Simulation summary

argentic fluoride (AgF2) [Fm-3m, No. 225] | PBE+D3(BJ) | volume 13.2 Å³ per atom [expt.: AgF2 (Pbca): volume = 13.59 Å³/atom (diffraction)]
InAl3P2As2 [R3m], -1.5% biaxial strain in the (0001) plane | PET-MAD-S 1.6 (machine-learned potential) | volume 22.5 Å³ per atom
tetragonal tin(II) oxide, -1.6% isotropic strain within the (001) plane | revPBE+D3(BJ) | volume 17.2 Å³ per atom [expt.: unstrained SnO (P4/nmm): volume = 17.48 Å³/atom (diffraction)]
Ti5TaC6 [C2/m, No. 12] | GGA-PBE | volume 10.4 Å³ per atom
RuAu4 [R-3m, No. 166], -0.75% isotropic strain within the (0001) plane | SevenNet-0 (machine-learned potential) | volume 17.0 Å³ per atom
CuAlCr4S8 [F-43m] | GGA-PBEsol | volume 16.9 Å³ per atom
bct Sn [I4/mmm] | GGA-PBEsol | volume 26.1 Å³ per atom [expt.: volume = 29.51 Å³/atom (diffraction)]
CoWP [Pnma, No. 62], [010] axis strained uniaxially by +1% | PET-OMat-S (machine-learned potential) | volume 12.3 Å³ per atom
Pb2HfZrO6 [Fm-3m, No. 225] | r2SCAN meta-GGA | volume 14.2 Å³ per atom
HfWSiPd [Pmmm, No. 47], under an applied pressure of 10 GPa | GGA-PBE | volume 15.4 Å³ per atom
BAl3N4 [P-43m, No. 215], under an applied pressure of 4 GPa | PET-MAD-S 1.6 (machine-learned potential) | volume 9.0 Å³ per atom
Cd2STe [P3m1] | GGA-PBEsol | volume 29.4 Å³ per atom
SnSi3O8 [C2, No. 5] | GGA-PBE | volume 16.4 Å³ per atom
In4P3N [P-43m, No. 215] | SevenNet-l3i5 (machine-learned potential) | volume 23.1 Å³ per atom
Tl3AsSe2S [Cm, No. 8], +1.5% isotropic strain within the (001) plane | PET-OMat-S (machine-learned potential) | volume 31.3 Å³ per atom
Hf2TiO6 [I4/mmm, No. 139], under an applied pressure of 12 GPa | PET-OMAD-S (machine-learned potential) | volume 9.7 Å³ per atom